DFT results

At the HSE06@PBE level, a nanosheet of SnS (+1.5% equibiaxial in-plane strain) shows a computed E$_g$^dir of 1.876 eV.

At the HSE06@PBE level, ordered In$_{0.5}$Ga$_{0.5}$N (#156) (+1% uniaxial deformation along [0001]) shows a computed E$_g$^dir of 1.198 eV. When In0.5Ga0.5N (alloy, wurtzite, P63mc) is measured, the band gap is 1.75 eV (film, 295 K, optical absorption).

At the DFT-r2SCAN level, Cd2SnSiO6 (R3) (on the lattice of Mg2SnSiO6) shows a computed E$_g$^dir of 3.395 eV.

At the PBE0+D3(BJ)-ATM level, ordered Sn$_{0.2}$Si$_{0.8}$C (#160) shows a computed E$_g$^dir of 4.315 eV.

According to GW (G0W0@PBE), CaHfS$_3$ (#156) has a computed E$_g$^dir of 2.525 eV.

According to PBE+D3(BJ), ordered MoS$_{0.5}$Se$_{1.5}$ (#156) (-0.75% biaxial strain parallel to (0001)) has a computed E$_g$^dir of 1.288 eV.

At the PBE0 level, InGa$_3$Se$_3$S (#156) shows a computed E$_g$^dir of 2.339 eV.

According to GLLB-SC, PbCd$_6$HgSe$_8$ (#6) has a computed E$_g$^dir of 1.385 eV.

According to PBE+D3, LaLuO$_3$ (#156) has a computed E$_g$^dir of 4.421 eV. As measured, LaLuO3 (Pnma) has an optical gap of 5.6 eV (at an unstated temperature, on a single crystal).

At the optB86b-vdW level, tetragonal SnO (remark: doubtful: the gap is so narrow that the bands may be crossed or inverted) shows a computed E$_g$^dir of 1.977 eV. As measured, it has a smallest direct gap of 2.27 eV.

According to rSCAN, ordered MnSe$_{0.5}$Te$_{0.5}$ (#187) has a computed E$_g$^dir of 1.155 eV. In experiments on MnSe0.5Te0.5 (alloy, P63mc), the band gap is 2.7 eV (film, UV-visible optical transmission).

According to GFN1-xTB (tight binding), WMo$_3$S$_6$Se$_2$ (#156) (remark: doubtful: it relaxed to a cell whose proportions differ from the given one's by over 8%) has a computed E$_g$^dir of 0.198 eV.